crystal; symmetry; case; functional; remark; ω_max(Γ) [cm⁻¹]; observed
La₂NiZn; Amm2; -; HSE; without LO-TO splitting; 178; -
Na2AuH5; I4mm; -; GGA-PBEsol; without LO-TO splitting; 2012; -
CaB₂SiO₆; R3̄; ε_biax = +1% in the (112̄0) plane; GGA-PBEsol; without LO-TO splitting; 1243; -
ordered MgTe₀.₂₅Se₀.₇₅; Pm3̄m; ε_biax = -1% in the (111) plane; HSE; without LO-TO splitting; 279; -
NaMgSb; F-43m; -; WC; without LO-TO splitting; 220; -
In₇PAs₆; R3m; at 4 GPa; GGA-PBEsol; without LO-TO splitting; 332; -
AlGaF6; R-3; -; r²SCAN; without LO-TO splitting; 681; -
cubic AlP; -; -1% uniaxial strain parallel to [110]; r²SCAN; without LO-TO splitting; 444; unstrained AlP (sphalerite, F-43m): zone-centre TO phonon = 439 cm⁻¹ (298 K)
wurtzite GaN; -; ε_biax = +2% in the (101̄0) plane; GFN1-xTB (tight binding); without LO-TO splitting; 436; unstrained GaN (P63mc): highest zone-centre phonon = 692 cm⁻¹ (300 K, inelastic x-ray scattering)
ScGe; Cmcm; -; r²SCAN; without LO-TO splitting; 264; -
PbGe; C2/m; at 2 GPa; r²SCAN; without LO-TO splitting; 263; -
ordered Sn₀.₂₅Si₀.₇₅O₂; Pmmm; -; GGA-PBEsol; without LO-TO splitting; 939; -
Cd₄SSe₂Te; Pmm2; -; MACE-MPA-0 (machine-learned potential); without LO-TO splitting; 238; -
RbCdP; P6₃/mmc; in the unit cell of KCdP; GAM; without LO-TO splitting; 247; -
HfNiCuSi2; I-4m2; -; HSE; without LO-TO splitting; 522; -
Ni₂AlSi; Fm3̄m; -; HSE; without LO-TO splitting; 337; -
Zn2GeSiN4; I-4; -; GGA-PBEsol; without LO-TO splitting; 823; -
CsCl-type CaO; -; -; r²SCAN; without LO-TO splitting; 153; CaO (Fm-3m): highest zone-centre phonon = 311 cm⁻¹
CaZr2Ir2; I4/mmm; +3% biaxial strain in the (001) plane, other dimensions held; GGA-PBEsol; without LO-TO splitting; 220; -
CaNiZn; Imma; -; PET-OMat-S (machine-learned potential); without LO-TO splitting; 218; -
Pd₃Au; I4/mmm; at 4 GPa; r²SCAN; without LO-TO splitting; 211; -
InAlBAs₃; P3m1; -; GGA-PBEsol; without LO-TO splitting; 605; -
ordered SnS₀.₂₅Se₁.₇₅; P3m1; -; rVV10; without LO-TO splitting; 279; -
SrAg2GaGe; Imm2; -; GGA-PBEsol; without LO-TO splitting; 208; -
TaNi₅; Cmmm; ε_biax = -1.5% in the (001) plane; EAM (force field); without LO-TO splitting; 305; -
Li2PbBr4; C2/m; -; r²SCAN; without LO-TO splitting; 345; -
ordered Zr₀.₂₅Ti₀.₇₅S₂; R3̄m; at 6 GPa; GFN1-xTB (tight binding); without LO-TO splitting; 384; -
ZrGe₂O₆; P3̄1m; shear strain of +4.5% between the [112̄0] and [0001] directions; GGA-PBEsol; without LO-TO splitting; 759; -
Hf₂ZrCuN; P4/mmm; -; PET-OMat-S (machine-learned potential); without LO-TO splitting; 606; -
In7P6Sb; R3m; +3% shear strain between [1-100] and [11-20]; PET-OMAD-S (machine-learned potential); without LO-TO splitting; 325; -
Sc₆N₃S₂O; C2/m; -; SevenNet-l3i5 (machine-learned potential); without LO-TO splitting; 482; -
CuNi5B6; Cm; -; GGA-PBEsol; without LO-TO splitting; 785; -